According to r²SCAN, Co2RuO4 (Imma) has an enthalpy of formation of -1.17 eV/atom. According to r²SCAN, ScAs2S4I (P4/mmm) has an enthalpy of formation of -0.56 eV/atom. At the PBEsol level, LiInO (P4/mmm) shows an enthalpy of formation of -1.18 eV/atom. At the PBE level, Ga2InNAs2 (P3m1) shows an enthalpy of formation of 0.02 eV/atom. At the PBEsol level, WHfSi4 (Amm2) shows an enthalpy of formation of -0.30 eV/atom. At the PBEsol level, V2Ta5C6Si (R3m) shows an enthalpy of formation of -0.59 eV/atom. At the PBE level, WSbO5 (Pnma) (remark: doubtful: it includes the strain energy of another functional's geometry) shows an enthalpy of formation of -1.53 eV/atom. At the r²SCAN level, CoFeB2 (I-4m2) (remark: doubtful: it includes the strain energy of another functional's geometry) shows an enthalpy of formation of -0.27 eV/atom. At the LDA level, ordered Ga0.5Al0.5N (Pmn21) shows an enthalpy of formation of -1.30 eV/atom. According to r²SCAN, Zn4ScNaN4 (P2/m) has an enthalpy of formation of -0.45 eV/atom. According to PET-OMat-S+D3(BJ) (machine-learned potential), ordered Mg0.5Zn0.5Se (R3m) has an enthalpy of formation of -0.92 eV/atom. At the PBE level, TiGeO4 (P-4m2) shows an enthalpy of formation of -2.16 eV/atom. At the PET-MAD-S 1.6 (machine-learned potential) level, MoW2N3 (P-62c) shows an enthalpy of formation of -0.27 eV/atom. At the PBE+D2 level, MoSeTe (P3m1) (P3m1 chemical order, 14% hetero-pairs) (remark: doubtful: it includes the strain energy of another functional's geometry) shows an enthalpy of formation of -0.42 eV/atom. At the PET-OMat-S (machine-learned potential) level, Bi2Pt2YGd (R3m) shows an enthalpy of formation of -1.00 eV/atom. At the PBE level, ordered InAs0.5P0.5 (P21/m) shows an enthalpy of formation of -0.12 eV/atom. Measurements on PtSb2 (Pa-3) find a formation enthalpy of -161 kJ/mol, or -0.556 eV per atom (at 298 K, by direct synthesis calorimetry). According to LAK, PtSb2 (platinum diantimonide) (P-3m1) (remark: doubtful: it includes the strain energy of another functional's geometry) has an enthalpy of formation of -0.30 eV/atom. At the PBEsol level, RuCu3 (P-6m2) shows an enthalpy of formation of 0.18 eV/atom. According to LDA, Sn2CaPbO6 (I-42m) (remark: doubtful: it includes the strain energy of another functional's geometry) has an enthalpy of formation of -2.13 eV/atom. According to PET-OMat-S (machine-learned potential), ordered In0.5Ga0.5S0.5Te0.5 (Pm) has an enthalpy of formation of -0.39 eV/atom. According to PBE, AlGaO3 (I4/mcm) has an enthalpy of formation of -1.97 eV/atom. At the revPBE level, Ti3Mo5N8 (Pmm2) (remark: doubtful: it includes the strain energy of another functional's geometry) shows an enthalpy of formation of -0.96 eV/atom. According to PBE, ScInZn4O7 (P63/mmc) has an enthalpy of formation of -1.81 eV/atom. According to r²SCAN, PdAuInSb (F-43m) has an enthalpy of formation of 0.10 eV/atom. At the PBE level, ordered Ta0.5Nb0.5C (P-6m2) shows an enthalpy of formation of -0.57 eV/atom. At the PBE+U level, MnLaRbO3 (C2/m) shows an enthalpy of formation of -2.54 eV/atom. At the SCAN level, CdCaAsCl (P-6m2) shows an enthalpy of formation of -1.25 eV/atom. At the optB88-vdW level, MoTaSe4 (P-6m2) shows an enthalpy of formation of -0.73 eV/atom. According to PBE, CoPdOSe (R3m) has an enthalpy of formation of -0.29 eV/atom. At the r²SCAN level, TaSbO5 (Pmc21) shows an enthalpy of formation of -2.26 eV/atom. According to LDA, Ta4W3 (R3m) (remark: doubtful: it includes the strain energy of another functional's geometry) has an enthalpy of formation of 0.33 eV/atom. According to PBE, Co11Zn6B6 (Pmmm) has an enthalpy of formation of -0.18 eV/atom.